Task: estimate the PET-OMat-S (machine-learned potential) result for ramsdellite MnO2 (space group Pnma) (remark: not the ground state).
Answer: mean atomic volume 10.6 Å³ per atom
Measurements on it find a volume of 9.85 Å³/atom (diffraction).

Task: estimate the HSEsol result for the ordered InTe0.5S0.5(100) surface (space group Pmn21, #31) (4.3-Å-thick slab).
Answer: calculated smallest valence-to-conduction band gap at the same k-point 1.921 eV

Q: What does r²SCAN+rVV10 give for tetragonal iron monosulfide?
A: The average DOS within approximately ±0.2 eV of the Fermi level is 0.480 states/eV per atom and the average vF is 3.401 10⁵ m/s.

Q: What does DFT (PBEsol) give for the point defect O_Cl (site 2 of 5) in heptascandium decachloride (space group C2/m, #12) (1 out of 20)?
A: The lattice constant a is 18.64 angstrom, the unit cell dimension b is 3.474 angstrom, the unit-cell edge length c is 12.24 angstrom, the mean distance between the dopant and its 3 nearest neighbours is 1.983 angstrom and the relative change in mean atomic volume is -1.078 %.

Task: estimate the r2SCAN meta-GGA result for the (010) surface of In2GaAsP2 (space group Cc) (12.3 Å film).
Answer: average nearest-neighbour interatomic distance 2.434 angstrom, slab thickness d between the centres of the outermost atoms 10.86 angstrom and smallest interatomic separation 2.318 angstrom

Q: What does DFT (PBE) give for the (111) surface of Tl2WCl6 (space group Fm-3m) (5.8 Å film)?
A: The E_surf is 0.03 J m-2.

Q: What does DFT-LDA give for a (100) surface slab of AlCu (thickness ≈ 11 Å, Ti substituted for the outermost Al) (remark: doubtful)?
A: The work function Φ is 4.24 eV.

Q: What does DFT-LDA give for PtTe2 (space group P-3m1)?
A: The average DOS within approximately ±0.4 eV of the Fermi level is 0.411 states/eV per atom.

Task: estimate the SevenNet-l3i5 (machine-learned potential) result for the orthorhombic perovskite strontium hafnium oxide(001) surface (space group Pnma, #62) (8.6-Å-thick slab).
Answer: E_surf 1.22 J m-2

Task: estimate the DFT (PBEsol) result for the zirconium oxide(100) surface (space group Pca21, #29) (10.5-Å-thick slab).
Answer: conduction band minimum below the vacuum level 3.79 eV
Experimentally, ZrO2 (phase not stated) has an electron affinity of 2.5 eV.

Task: estimate the DFT (PBEsol) result for the germanium-IV(110) surface (9.8 Å layer with hydrogen surface passivation) (remark: doubtful: the gap is so narrow that the bands may be crossed or inverted).
Answer: calculated band gap Eg 0.08 eV

Task: estimate the PET-MAD-S 1.6+D3(BJ) (machine-learned potential) result for a 2D sheet of AuScSSe (space group P3m1, #156) (1L).
Answer: formation enthalpy -0.99 eV atom⁻¹

Task: estimate the TPSS result for tetragonal lithium indate.
Answer: calculated smallest valence-to-conduction band gap at the same k-point 2.643 eV

Q: What does r²SCAN+D4 give for InGaSSe (space group R3m, #160)?
A: The calculated band gap Eg is 1.17 eV.

Task: estimate the DFT (PBEsol) result for the point defect Sn_In (site 1 of 7) in ordered In0.875Ga0.125As (space group Pm, #6) (x_Sn = 14.3%).
Answer: calculated gap between the highest occupied and lowest unoccupied levels 0.000 eV

Task: estimate the DFT (PBEsol) result for the neutral point defect V_Sn in Heusler TiFe2Sn (32-atom simulation cell).
Answer: average DOS within approximately ±0.4 eV of the Fermi level 0.866 states/eV per atom, near-EF spin polarization -29.80 %, total magnetization of the cell 2.992 μB and highest spin magnetic moment among all atomic sites 0.469 μB